r²SCAN+rVV10 gives Ba2ZnSi2O7 in C2/c an elongation of the equilibrium shape of 1.25, a flatness of the equilibrium shape of 1.063, a share of the equilibrium shape on its main form of face of 39 %, a mean surface energy of the equilibrium shape of 1.04 J/m², a formation energy of a 5 nm particle of -2.923 eV per atom and a sphericity of the equilibrium shape of 0.93. band alignment in G0W0 (on r²SCAN's bands) gives a (110)-oriented surface of Ga₂GeO₅ in Pnnm an electron affinity by G0W0 at the most stable face of 5.50 eV. DFT (r2SCAN) predicts that Pd₅KSb₃ in Cmcm has a calculated band gap of 0.00 eV. r²SCAN+rVV10 gives the (311) surface of half-Heusler MgPdSb in F-43m a surface energy of 1.23 J/m2. a hydrogen-like model (on r²SCAN+rVV10's band mass) predicts that the Naᵢ defect in SbAs₃Te₆ in P2₁/m (remark: a hydrogen-like estimate) has a defect's donor level, below the conduction-band bottom of 0.00 eV and a defect's deepest level, from the nearer band edge of 0.00 eV. DFT (r2SCAN) predicts that a (121)-oriented surface of ZnCo₄ in I4/m has an adsorption energy of whole H2O in r2SCAN of -0.44 eV. DFT (r2SCAN) predicts that CuAg9 in C2/m has a density of 10.26 g/cm³, an energy above competing phases of 39 meV/atom, a cohesive energy of 2.93 eV/atom and a states at Fermi level of 0.27 per eV per atom. DFT (r2SCAN) gives a (010)-oriented surface of CuYCaSe₃ in Cmcm a surface energy of 0.51 J/m2. DFT (r2SCAN) predicts that RbPO₂NH in R3̄ has a shear modulus of 17 GPa and a Young's modulus of 44 GPa. the study of a defect (r²SCAN, against HSE06's band edges, with one trapped carrier's self-interaction removed) gives the Coᵢ defect in PZT 40/60 (Pb₅Zr₂Ti₃O₁₅) in Pmm2 a defect's formation energy in mid-gap, under the growth that favours it of 0.72 eV and an interstitial's formation energy in mid-gap, from its element of 0.72 eV. DFT (r2SCAN) gives SnNi₆Cr in P6̄m2 a shear modulus of 75 GPa and a Young's modulus of 197 GPa. DFT (r2SCAN) gives Hf₃YN₄ in Pm3̄m a bulk modulus of 252 GPa. r²SCANh predicts that TaAg₂₄Sb₇S₃₂ in Cm has a calculated band gap of 1.41 eV. DFT (r2SCAN) predicts that the neutral Va(Ca) defect in BiPd₂Ca₂ in Fdd2 (μ_Ca at the Ca-rich limit) has a defect formation energy of 1.89 eV. DFT (r2SCAN) gives VPd₁₅Se₃₂ in P1̄ an energy of formation of -0.33 eV/atom. DFT (r2SCAN) predicts that the (11-2) surface of Pd5Si2 in C2/c has a work function of 4.97 eV. DFT (r2SCAN) predicts that Ba3Y2O6 in I4/mmm has a depth of the self-trapped hole's level of 1.39 eV and a hole self-trapping energy of 0.45 eV. hybrid DFT (HSE06) predicts that HgCuAgGeS₄ in I4̄ has a complexity factor of the holes in HSE06 of 1.4, a hole mass in HSE06, in the lightest direction of 0.99 mₑ, a hole mass in HSE06, in the heaviest direction of 0.99 mₑ, a least vertical distance from the holes' band to the next, near its edge, in HSE06 of 0.02 eV, an assured complexity factor of the holes in HSE06 of 1.4 and an assured density-of-states mass of the holes in HSE06 of 1.26 mₑ. In the lab, CsHgNO3Cl2 (P63/mmc) shows a band gap of 3.1 eV. hybrid DFT (HSE06) gives CsHgNO₃Cl₂ in P6₃/mmc a calculated least direct gap of 5.01 eV. GW (G₀W₀@r²SCAN) predicts that Mg2Cd3S5 in I-4m2 (start: r²SCAN) has a calculated band gap of 3.36 eV. DFT (r2SCAN) predicts that the neutral Va(Cu) defect in GaCd₂CuSeS₃ in Cm has a change of the net moment by a vacancy of 0.00 μB. r²SCAN+rVV10 predicts that TbB in R-3m has an energy of formation of -0.45 eV/atom. r²SCAN+D4 gives a (001)-oriented surface of BiTiH in P4/nmm a work function of 4.15 eV. r²SCAN+rVV10 predicts that Ga8Sb7N in F-43m has a net moment of 0.00 μB/atom.